DFT results

| Formula | Space group | Case | experiment | Method | Remark | Result |
|---|---|---|---|---|---|---|
| orthorhombic Be<sub>2</sub>Mg<sub>3</sub>O<sub>5</sub> | Imm2 | - | - | DFT-PBEsol | doubtful | hole mass (harmonic mean over directions) 1.105 m_e |
| hexagonal ordered In<sub>0.5</sub>Ga<sub>0.5</sub>Se | P6<sub>3</sub>mc | ultrathin sheet, 2 monolayers | - | HSE06@PBE | doubtful | ionization energy 6.11 eV |
| InGaAl2O6 | No. 146 | neutral Vac_O (3-fold site), 40-atom supercell, referenced to the pure elements | - | MACE-MPA-0 (machine-learned potential) | - | formation energy 5.52 eV |
| cubic Co<sub>3</sub>NiSi<sub>8</sub> | Pm-3m | neutral vacant Co site, calculated in a cell of 24 atoms | - | WC | - | density of states within about 0.4 eV of the Fermi level 0.271 states/eV per atom |
| NiSi | Pmmn | - | - | DFT-PBE | - | density of states within about 0.2 eV of the Fermi level 0.271 states/eV per atom; mean Fermi velocity 5.852 10⁵ m/s |
| tetragonal In<sub>10</sub>AlGaN<sub>12</sub> | I-42m | - | - | DFT-PBEsol | - | volume 14.7 Å³ per atom |
| monoclinic ordered Sn<sub>0.75</sub>Ge<sub>0.25</sub>O | P2<sub>1</sub> | ultrathin sheet, 2 monolayers | - | revTPSS | doubtful | electron affinity 2.91 eV |
| vacancy-ordered double perovskite potassium hexachlorotitanate | - | - | volume = 26.08 Å³/atom (diffraction) | DFT-PBEsol | - | volume 25.6 Å³ per atom |
| trigonal B<sub>4</sub>N<sub>3</sub>As | P3m1 | substitutional C impurity at the N site (site 2 of 3), 8.33% C doping | - | DFT (LDA) | - | density of states within about 0.4 eV of the Fermi level 0.045 states/eV per atom |
| Sn3Si7 | R3m | Ga substituting for Sn (site 2 of 3), 1 in 12 | - | rSCAN | doubtful: it includes the strain energy of another functional's geometry | substitution energy -0.25 eV |
| orthorhombic Ge<sub>5</sub>Si (010) surface | Imm2 | 18.0 Å thick hydrogen-passivated film | - | DFT-PBEsol | - | ionization energy 4.29 eV |
| Pb6SSe3Te2 | P3m1 | - | - | DFT-PBEsol | - | theoretical widest gap near the Fermi level 0.310 eV; theoretical gap between filled and empty levels 0.310 eV |